DFT results

| Compound | Symmetry | Case | Method | Result | expt. |
|---|---|---|---|---|---|
| rhombohedral Sb | R-3m, No. 166 | under an applied pressure of 6 GPa | DFT-PBE | lattice parameter a 4.270 Å; cell parameter along the c axis 10.67 Å; density 7.199 g cm⁻³; mean nearest-neighbor separation 2.914 Å; shortest Sb nearest-neighbour distance 2.914 Å; longest Sb bond length in the first coordination shell 2.914 Å | Sb (A7, alpha-arsenic type, R-3m) at ambient pressure: a = 4.3, c = 11.252 Å; Sb (grey, R-3m) at ambient pressure: density 6.69 g/cm³ |
| HgZn2S2Se | Imm2 | - | DFT-PBEsol | lattice parameter a 3.930 Å; length of lattice vector b 11.95 Å; cell parameter along the c axis 5.640 Å; density 5.947 g cm⁻³; mean nearest-neighbor separation 2.378 Å | - |
| Sc2AlP3 | P-6m2 | - | DFT-r2SCAN | lattice parameter a 3.681 Å; cell parameter along the c axis 9.373 Å; density 3.168 g cm⁻³; mean nearest-neighbor separation 2.624 Å; shortest Al nearest-neighbour distance 2.588 Å; longest Al bond length in the first coordination shell 2.588 Å | - |
| Hf4Zr2NbN7 | C2/m | +3% uniaxial strain along [001] | DFT-PBE | lattice parameter a 13.98 Å; length of lattice vector b 3.178 Å; cell parameter along the c axis 8.078 Å; density 10.90 g cm⁻³; mean nearest-neighbor separation 2.240 Å; shortest Zr nearest-neighbour distance 2.267 Å | - |
| alpha-NaS | - | biaxial ε∥ = +1%, (0001) plane | DFT-PBE | lattice parameter a 7.748 Å; cell parameter along the c axis 5.365 Å; density 1.966 g cm⁻³; mean nearest-neighbor separation 2.533 Å; shortest Na nearest-neighbour distance 2.881 Å; longest Na bond length in the first coordination shell 2.973 Å | unstrained NaS (α, Na2O2 type, P-62m): a = 7.629, c = 5.394 Å (X-ray diffraction), density 2.01 g/cm³ |
| GeS2 | I-42d | - | DFT-PBE | lattice parameter a 5.786 Å; cell parameter along the c axis 9.095 Å; density 2.983 g cm⁻³; mean nearest-neighbor separation 2.250 Å; shortest Ge nearest-neighbour distance 2.250 Å; longest Ge bond length in the first coordination shell 2.250 Å | a = 5.48, c = 9.143 Å (diffraction); GeS2 (phase not stated): density 2.94 g/cm³ (287 K) |
| AgPtCrF6 | P31c, No. 159 | - | PBE+U | lattice parameter a 5.713 Å; cell parameter along the c axis 8.920 Å | - |
| SrZnO2 | Pnma | - | DFT-PBEsol | lattice parameter a 5.807 Å; length of lattice vector b 3.326 Å; cell parameter along the c axis 11.28 Å; density 5.641 g cm⁻³; mean nearest-neighbor separation 2.108 Å | a = 5.84, b = 3.35, c = 11.37 Å (diffraction, on the paper's own axes) |